Calculated properties

Measurements on Ba (Im-3m) find a volume of 62.50 Å³/atom (5 K, diffraction). According to PBE, Ba-I (remark: doubtful) has a volume of 63.4 Å³/atom.